Simulation summary

Crystal  Space group  Functional  Result  observed
SrMgF$_4$ (strontium magnesium fluoride)  P2$_1$  PBE0  a 7.558 Å; lattice parameter b 16.916 Å; unit-cell edge length c 7.817 Å; beta 104.90 deg  -
C15 LuIr$_2$  -  AM05  a 7.418 Å  a = 7.46 Å (diffraction)
La$_3$Si$_2$ (lanthanum silicide)  P4/mbm  HSE06+D3  a 7.794 Å; unit-cell edge length c 4.356 Å  a = 7.87, c = 4.5 Å
Cr  Im-3m  vdW-DF3-opt2  a 2.836 Å  a = 2.885 Å (bcc)
grossite (CaAl$_4$O$_7$)  -  DFT-PBE  a 12.972 Å; lattice parameter b 8.963 Å; unit-cell edge length c 5.494 Å; beta 106.26 deg  a = 12.894, b = 8.89, c = 5.449 Å (powder, X-ray diffraction, on the paper's own axes)
CsYZnSe$_3$ (cesium yttrium zinc selenide)  Cmcm  RPBE  a 4.250 Å; lattice parameter b 16.787 Å; unit-cell edge length c 11.189 Å  a = 4.141, b = 15.815, c = 10.928 Å (153 K, diffraction, on the paper's own axes)
RbPb$_2$Br$_5$ (rubidium lead bromide)  I4/mcm  HSEsol  a 8.338 Å; unit-cell edge length c 14.723 Å  a = 8.43, c = 14.5 Å (K3_4)
In2BP3O12  P63/m  DFT-PBEsol  a 8.223 Å; unit-cell edge length c 7.805 Å  a = 8.17, c = 7.737 Å (293 K, diffraction)
L21 Ru$_2$TiGe  -  r2SCAN+D4  a 6.027 Å  a = 6.034 Å (polycrystal, 300 K, powder X-ray diffraction)
chalcopyrite CdGeAs2  I-42d  DFT-PBE  a 6.055 Å; unit-cell edge length c 11.483 Å  a = 5.94 Å (chalcopyrite)
Ni-Mn-Ga compound Ni$_2$MnGa  Fm$\bar{3}$m  optB86b-vdW  a 5.759 Å  a = 5.823 Å (cubic austenite)
tetragonal U$_3$Si  -  DFT-PBEsol  a 5.909 Å; unit-cell edge length c 8.423 Å  a = 6.029, c = 8.697 Å (U3Si type, body-centered tetragonal)